crystal; symmetry; case; method; volume [Å³ per atom]; experiment
SrCu₄As₂; R3̄m; -; r2SCAN; 16.8; volume 17.08 Å³/atom (diffraction)
Bi₂In₂Se₅; P3̄m1; -; r2SCAN+rVV10; 27.1; -
Ti3P-type Nb₃Si; P4₂/n; -; r2SCAN; 17.0; volume 16.95 Å³/atom (diffraction)
Be₃B₇N₇Te₃; P3̄; -; r2SCAN; 13.8; -
Na3Ga3(TeO6)(AsO4)2; P321; -; PBEsol; 12.9; -
barium nitride (Ba₃N₂); Ia3̄; no spin; r2SCAN; 27.6; -
NaW₅ReAsTe₇; P1; -; r2SCAN; 25.0; -
CsNb₃SnSb₂; P3̄m1; -; r2SCAN+rVV10; 27.1; -
AgGa15O16F16; P2; -; r2SCAN+rVV10; 10.7; -
Fe6CoGe; P4/mmm; -; r2SCAN; 11.9; -
Rb₂TcO₄; I4/mmm; -; r2SCAN; 15.8; -
PdPt₅; Cmmm; -; r2SCAN; 15.2; -
Mn₁₃Pt₆Sb₁₃; R3; -; r2SCAN; 21.5; -
CuMg₃₁V₁₅WO₇₂; P3; -; r2SCAN; 10.0; -
Ta2Re3Si; P63/mmc; -; r2SCAN; 15.6; -
CsTi₂₄Ta₆Ga₉C₁₈O₆; P6̄2m; -; r2SCAN; 13.3; -